First-principles data

Compound; Symmetry; Case; observed; Method; Remark; Result
Ti2MoWCN; Imm2, No. 44; +1.5% (001) biaxial strain; -; rSCAN; -; "average DOS within approximately ±0.2 eV of the Fermi level 0.791 states/eV per atom; strain energy per atom 8.091 meV per atom; mean in-plane normal stress in the tension-positive convention 6.274 GPa"
titanium vanadium oxide TiVO4; Pc, No. 7; -; -; WC; doubtful: it includes the strain energy of another functional's geometry; E_f -2.83 eV/atom
gallium telluride (GaTe); -; 2D sheet; -; DFT (PBE); -; "unit cell dimension a 4.137 Å; lattice parameter b 23.91 Å; average distance from each atom to its closest neighbor 2.581 Å; vertical distance between the top and bottom atoms 5.463 Å"
antimony telluride (Sb2Te3); R-3m, No. 166; -; -; CHGNet 0.3.0+D3(BJ) (machine-learned potential); -; min. optical phonon freq. at Γ (imag. as negative) 14.29 cm^-1
Pt-Fe compound PtFe5; Cmmm, No. 65; -; -; MACE-MPA-0 (machine-learned potential); -; min. optical phonon freq. at Γ (imag. as negative) 86.31 cm^-1
La-Mn-Co compound LaMn2Co3; P6/mmm, No. 191; -; -; MACE-MPA-0 (machine-learned potential); -; E_f -0.03 eV/atom
molybdenum mononitride (MoN); P6_3/mmc, No. 194; -; MoN (P63mc): shear modulus 190 GPa (ultrasonic sound velocities); DFT (PBEsol); -; "average DOS within approximately ±0.2 eV of the Fermi level 0.376 states/eV per atom; G_Hill 235.2 GPa; E_VRH 585.6 GPa; C11 653.0 GPa; C12 220.8 GPa; C13 225.6 GPa"
barium calcium hafnium oxide BaCaHf2O6; P4/mmm, No. 123; under 3 GPa; -; DFT (PBE); -; "unit cell dimension a 5.861 Å; length of lattice vector c 4.139 Å; ρ_calc 7.363 g/cm3; average distance from each atom to its closest neighbor 2.240 Å; average distance from the Ba site to its 12 nearest neighbors 2.947 Å"
ZnP4; P41212; +2.4% uniaxial strain along [100]; -; MACE-MPA-0 (machine-learned potential); -; "strain energy per atom -0.154 meV per atom; uniaxial tensile stress (negative in compression) 1.280 GPa"
HZO (HfZrO4); Pc, No. 7; -2% (100) biaxial strain; -; r2SCAN meta-GGA; -; theoretical direct band gap 4.524 eV
lutetium yttrium aluminum oxide LuYAl2O6; R32, No. 155; -; -; DFT (PBE); doubtful: it includes the strain energy of another functional's geometry; E_f -3.21 eV/atom
Cu2ZnTiS4; I-42m; -; -; DFT (PBEsol); -; "ρ_calc 4.146 g/cm3; average distance from each atom to its closest neighbor 2.280 Å; unit cell dimension a 5.325 Å; length of lattice vector c 10.41 Å; average distance from the Ti site to its 4 nearest neighbors 2.288 Å"
cerium iron cobalt germanide CeFeCoGe2; I-4m2, No. 119; -1% (001) biaxial strain; -; DFT (PBEsol); -; ε⊥ (normal to the (001) plane) 0.963 %
SrCoSiO4; Pnma, No. 62; -; -; PBE+U; -; "unit cell dimension a 11.64 Å; lattice parameter b 6.765 Å; length of lattice vector c 4.875 Å"
vanadium niobium selenide VNbSe4; Cmmm, No. 65; +2% (001) biaxial strain; -; DFT (PBE); -; net magnetization 0.13 μB per atom
PbSnGeTe4; -; 2D sheet, biaxial in-plane strain ε = +0.8%; -; DFT (PBEsol); doubtful; work function φ 5.18 eV
Hg6S2SeTe3; Cm, No. 8; +2% (001) biaxial strain; -; DFT-LDA; -; "strain energy per atom 4.211 meV per atom; mean in-plane normal stress in the tension-positive convention 1.140 GPa"
WMoS2Se2; Pm; -; -; r2SCAN meta-GGA; doubtful; effective mass of electrons 0.63 m₀
thortveitite-type In2Ge2O7; C2/m; -; -; vdW-DF-cx; doubtful: it includes the strain energy of another functional's geometry; E_f -1.72 eV/atom
TiSi2C2Sn; P3m1, No. 156; -; -; rev-vdW-DF2; -; "ρ_calc 4.758 g/cm3; average distance from each atom to its closest neighbor 2.075 Å; unit cell dimension a 3.105 Å; length of lattice vector c 10.31 Å; mean first-shell distance at the Ti site 2.678 Å"
Ga4Se3S; P3m1; -; -; PBE+D3(BJ); -; E_f -0.60 eV/atom
dysprosium iron carbide DyFe4C4; P4_2/n, No. 86; -; -; DFT (PBE); -; E_f 0.02 eV/atom
γ-germanium nitride; Fd-3m, No. 227; -0.75% (001) biaxial strain; -; r2SCAN0; -; theoretical bandgap 4.41 eV
Ge7Si5; Cm, No. 8; -2.4% (001) biaxial strain; -; PET-OMat-S (machine-learned potential); -; "strain energy per atom 12.08 meV per atom; mean in-plane normal stress in the tension-positive convention -3.719 GPa"
tungsten trisulfide (WS3); P4/nmm, No. 129; -; -; WC; -; theoretical bandgap 0.00 eV
ZrSiN2O; Cm, No. 8; -; -; MACE-MPA-0 (machine-learned potential); -; min. optical phonon freq. at Γ (imag. as negative) 126.8 cm^-1
alpha-manganese selenide; -; -; -; LDA (VWN); not the ground state; "average DOS within approximately ±0.2 eV of the Fermi level 0.596 states/eV per atom; mean carrier speed at the Fermi energy 5.066 10⁵ m/s; near-EF spin polarization -17.45 %; largest on-site spin moment 4.014 μ_B"
TiMo3CN3; P3m1, No. 156; -1.6% (0001) biaxial strain; -; LAK; -; average DOS within approximately ±0.2 eV of the Fermi level 0.286 states/eV per atom
Al-Cu compound AlCu; R-3m, No. 166; -; AlCu (C2/m): volume 14.03 Å³/atom (diffraction); EAM (force field); -; volume per atom 13.0 Å3/atom
tantalum pentoxide (Ta2O5); I4/mmm, No. 139; -; Ta2O5 (phase not stated): band gap 4.0 eV; DFT-LDA; -; theoretical bandgap 1.51 eV
Ag2Cu2Al; Immm; +2.4% biaxial strain in the (100) plane, other dimensions held; -; r2SCAN meta-GGA; doubtful; strain energy per atom 12.57 meV per atom
rhombohedral RbGeI3; R3m; +3% biaxial strain in the (10-10) plane, other dimensions held; -; DFT (PBEsol); doubtful: the k-mesh, or the interpolation on it, may be too coarse; effective mass of electrons 0.16 m₀